Computed values

revPBE+D3 gives titanite-type CaSi2O5 an energy of formation of -2.88 eV/atom. In the lab, CaSi2O5 (P-1) shows a formation enthalpy of -2483 kJ/mol (by high-temperature oxide melt calorimetry).

DFT-PBE predicts that MnSO4 (space group Cmcm) has a spin moment of Mn of 4.11 μB. As measured, MnSO4 (Cmcm) has an ordered moment of 4.8 μB (orthorhombic, for Mn, 4.2 K).

SCAN gives cubic scandium nitride a calculated band gap of 0.31 eV. In the lab, ScN (Fm-3m) shows a band gap of 0.9 eV.

r2SCANh predicts that Li2B4O7 (space group I41cd) has an energy of formation of -2.61 eV/atom. When Li2B4O7 (I41cd) is measured, the formation enthalpy is -804 kcal/mol (298 K).

DFT-r2SCAN predicts that HfAu3 (space group Pmmn) has a volume of 17.9 Å³/atom.

revPBE+D3 gives In2BP3O12 (space group P63/m) an energy of formation of -2.01 eV/atom.

vdW-DF-cx gives D022 VNi3 (space group I4/mmm) a net moment of 0.00 μB/atom.

r2SCAN+rVV10 predicts that antimony selenoiodide (space group Pnma) has an energy of formation of -0.37 eV/atom. Measurements on it find a formation enthalpy of -22.3 kcal/mol (vapour pressure measurement).

revPBE gives cesium iodate (space group R3m) an energy of formation of -0.81 eV/atom. In the lab, CsIO3 (phase not stated) shows a formation enthalpy of -526.3 kJ/mol (298 K).

r2SCAN+D3 predicts that CeRhAs (space group Pnma) has a bulk modulus of 108 GPa. In the lab, it shows a bulk modulus of 70 GPa (250 K, synchrotron powder XRD in a diamond anvil cell to 2.5 GPa).

LAK predicts that bismuth copper oxyselenide (space group P4/nmm) has an energy of formation of -0.69 eV/atom.

vdW-DF-cx predicts that chalcopyrite copper indium telluride has a volume of 30.0 Å³/atom. In the lab, it shows a volume of 29.33 Å³/atom (diffraction).

r2SCANh, Reuss's bound, as under hydrostatic pressure predicts that ferrous metasilicate (space group Pbca) has a bulk modulus of 89 GPa. Experiment gives FeSiO3 (Pbca) a bulk modulus of 101 GPa (ferrosilite (orthopyroxene)).

DFT-PBE predicts that orthorhombic copper cadmium germanium sulfide has an energy of formation of -0.42 eV/atom.

DFT (LDA) gives CsCl-type TmCd (space group Pm-3m) a bulk modulus of 77 GPa.

DFT-HSE06 predicts that olivine lithium iron phosphate (using the r2SCAN+U-optimized structure) has a calculated band gap of 4.18 eV.

optB88-vdW gives TiFe (space group Pm-3m) a net moment of 0.00 μB/atom.

G0W0@HSE06 gives Tl2O3 (space group Ia-3) (on the HSE06 structure) a calculated least direct gap of 0.50 eV. When it is measured, the band gap is 1.4 eV (degenerate n-type).

DFT-r2SCAN predicts that copper(I) azide (space group I41/a) has an electronic permittivity of 5.41.

PBE0 gives Ba4Ge3S9Cl2 (space group P63) a lattice constant a of 9.925 Å and a lattice constant c of 12.180 Å. In experiments on it, a = 9.82, c = 12.054 Å (hexagonal).

HSEsol gives K2Ce(PO4)2 (space group I41/amd) a calculated least direct gap of 3.44 eV. In experiments on K2Ce(PO4)2 (P21/c), the band gap is 2.46 eV (optical absorption).

DFT-PBE gives δ-dinickel silicide a lattice constant a of 5.018 Å, a lattice constant b of 3.735 Å and a lattice constant c of 7.077 Å. In experiments on Ni2Si (Pnma), a = 4.992 Å (orthorhombic Pnma, Pnma setting, diffraction, on the paper's own axes).

vdW-DF-cx predicts that CdSb (space group Pbca) has an elastic constant C33 of 71.5 GPa, an elastic constant C44 of 11.6 GPa and an elastic constant C66 of 19.8 GPa.

B3LYP predicts that LaCuOSe (space group P4/nmm) (on the r2SCAN structure) has a calculated band gap of 3.15 eV. Experiment gives LaCuOSe (P4/nmm) a band gap of 2.8 eV (direct).

PET-MAD (a learned potential that was trained on r2SCAN), at its own relaxed structure and not DFT's gives Ru3Sn7 (space group Im-3m) an energy of formation of -0.16 eV/atom.

revTPSS gives Na2Mg(CO3)2 (space group R-3) an isotropic shear modulus of 37.6 GPa, an isotropic Young's modulus of 94.6 GPa, an isotropic Poisson's ratio of 0.259, an elastic constant C11 of 171 GPa, an elastic constant C12 of 43.3 GPa and an elastic constant C13 of 25.7 GPa.

DFT-PBEsol gives 1T-zirconium disulfide (space group P-3m1) (remark: the highest polar mode's) a TO phonon at Γ of 323 cm⁻¹.

rVV10 predicts that body-centered orthorhombic beryllium hydride has an isotropic shear modulus of 25.0 GPa, an isotropic Young's modulus of 56.9 GPa, an isotropic Poisson's ratio of 0.139, an elastic constant C11 of 48.4 GPa, an elastic constant C12 of 2.2 GPa and an elastic constant C13 of 3.2 GPa.

r2SCANh predicts that NiAs-type PtSn (space group P63/mmc) has an energy of formation of -0.66 eV/atom. As measured, PtSn (P63/mmc) has a formation enthalpy of -0.6071 eV/atom (298 K, direct calorimetry).

DFT-HSE06 gives CoGa3 (space group P42/mnm) a volume of 15.3 Å³/atom. Experiment gives it a volume of 15.64 Å³/atom (diffraction).

revPBE+D3 predicts that δ-hafnium nitride has an elastic constant C33 of 630 GPa, an elastic constant C44 of 118 GPa and an elastic constant C66 of 118 GPa. Measurements on HfN (Fm-3m) find a C44 of 150 GPa (295 K, neutron scattering).

SCAN predicts that rhombohedral Sb2Te3 (space group R-3m) has a lattice constant a of 4.295 Å and a lattice constant c of 31.827 Å. In the lab, Sb2Te3 (R-3m) shows a = 4.264, c = 30.458 Å (trigonal, quintuple-layer structure).